| formula | space group | system | expt. | theory | remark | result |
|---|---|---|---|---|---|---|
| CaB2C2 | I4/mcm | - | - | HSE06 | - | calculated least direct gap 1.69 eV |
| PdCo3Te8 | C2/m | - | - | r2SCAN+rVV10 | - | volume 23 Å³/atom |
| PbMg15Nb32O96 | C2 | - | - | HSE06 | - | calculated band gap with spin-orbit coupling 3.51 eV |
| KPd3Hg2 | P6/mmm | (11-20) surface | - | r2SCAN | - | work function 3.6 eV |
| alpha-MoCl5 | - | - | volume 25.90 Å³/atom (diffraction) | r2SCAN+U+rVV10 | - | volume 25 Å³/atom |
| CaHfB2O6(01-12) surface | R-3 | - | - | LDA | - | ionization energy 7.8 eV |
| Al7Mg2(11-3) surface | C2/m | - | - | r2SCAN | - | surface energy 0.8 J/m2 |
| IrFe2 | I4/mmm | - | - | r2SCAN | 50% if the elements aren't told apart | share of the equilibrium shape on its main form of face 33 % |
| Pt2CoCr(111) surface | P4/mmm | - | - | r2SCAN | - | surface energy 1.9 J/m2 |
| HgCu2GeTeSe3 | Cm | - | - | HSE06 | - | calculated least direct gap 0.48 eV; density 6.41 g/cm³; energy above competing phases 16 meV/atom |
| In2Ba5Sb6 | Pbam | - | - | r2SCAN+rVV10 | - | shear modulus 22 GPa; Young's modulus 54 GPa |
| kesterite-type ZnAg2GeS4 | - | - | - | the study of doping limits (r2SCAN+rVV10, against HSE06's band edges) | - | n-type doping limit below the conduction-band bottom 0.64 eV; p-type doping limit above the valence-band top 0.26 eV |
| orthorhombic BeSiN2 | Pna2_1 | - | - | the study of doping limits (r2SCAN, against HSE06's band edges) | - | p-type doping limit above the valence-band top 1.60 eV; n-type doping limit below the conduction-band bottom 1.74 eV; higher doping limit 1.74 eV |
| Cu3Ni5 | R-3m | - | - | r2SCAN | - | density 9.31 g/cm³; energy above competing phases 49 meV/atom; cohesive energy 4.32 eV/atom; states at Fermi level 0.90 per eV per atom |
| Ba4ZnSi3 | Pmm2 | - | - | r2SCAN | - | net magnetic moment 0.0 μB/atom |
| α-Zr | - | - | bulk modulus 94.9 GPa (hcp) | r2SCAN+rVV10 | - | bulk modulus 97 GPa |
| Hg3CaSe4(100) surface | P-43m | - | - | r2SCAN+rVV10 | - | ionization energy 6.1 eV |
| Bi3SbTe6 | P2_1/m | nitrogen in an interstitial position | - | the study of a defect (r2SCAN+rVV10, against HSE06's band edges) | - | defect's formation energy in mid-gap, under the growth that favours it 2.90 eV; interstitial's formation energy in mid-gap, from its element 1.87 eV |
| Rb4LaBi(IO3)10 | C2 | - | - | r2SCANh | - | calculated band gap 4.4 eV |
| HfCaSi2O7 | C2 | - | - | HSE06 | - | net magnetic moment 0.0 μB/atom |
| HgCd7Al8Sb8Te8 | P1 | (321) surface | - | r2SCAN | - | surface energy 0.4 J/m2 |
| InZnAsTe | R3m | - | - | r2SCAN | - | electronic permittivity by r2SCAN 10.18 |
| AlPd2Mg(110) surface | P4/mmm | - | - | r2SCAN | - | surface energy 1.3 J/m2 |
| W2BiAgO8 | C2/m | - | - | r2SCAN | - | electronic permittivity by r2SCAN 5.20 |
| Al2CS | I-42d | sodium substitutional on aluminum | - | r2SCAN, against HSE06's band edges | - | defect's donor level, below the conduction-band bottom 2.22 eV; defect's acceptor level, above the valence-band top 1.89 eV; defect's deepest level, from the nearer band edge 0.63 eV; peak of the defect's emission 1.61 eV; defect's classical barrier to capture 2.26 eV |
| ordered Hf0.125Ti0.875O2(001) surface | P1 | - | - | r2SCAN | - | surface energy 1.1 J/m2 |
| SnInCuS4 | I-4 | - | - | r2SCAN | - | electronic permittivity by r2SCAN 7.10 |
| CuAgS | Pnma | - | CuAgS (room-temperature orthorhombic (beta), Cmc21): band gap 0.9 eV (optical diffuse reflectance) | HSE06 | - | calculated band gap 1.2 eV |
| GaHgSbTe | R3m | fluorine in an interstitial position | - | the study of a defect (r2SCAN+rVV10, against HSE06's band edges) | - | defect's formation energy in mid-gap, under the growth that favours it 1.36 eV; interstitial's formation energy in mid-gap, from its element -2.42 eV |
| HfSr4O6 | R-3c | - | - | an optimally tuned hybrid (PBE-based, with a spin-orbit correction) | - | calculated excess of the least direct gap over the band gap, by the optimally tuned hybrid 0.00 eV |
| Ni2TaSe2S | P2_1/m | - | - | r2SCAN+rVV10 | - | density 7.28 g/cm³; energy above competing phases 42 meV/atom; cohesive energy 5.10 eV/atom; states at Fermi level 0.61 per eV per atom |
| Ba3CdCr4P8O32 | P1 | - | - | r2SCAN+U | - | formation energy -2.5 eV/atom |